| compound | symmetry | functional | remark | volume [Å³/atom] | measured |
|---|---|---|---|---|---|
| AlVTa2O8 | I-4, tetragonal | r²SCAN | - | 9.9 | - |
| Si2H8N2 | P21/c, monoclinic | rVV10 | - | 10.2 | - |
| PdCd | Pm-3m, cubic | PET-MAD-S 1.6 (machine-learned potential) | - | 16.8 | PdCd (P4/mmm): volume = 16.64 Å³/atom (diffraction) |
| NdCuPb | P63/mmc, hexagonal | HSE | not the ground state | 24.5 | - |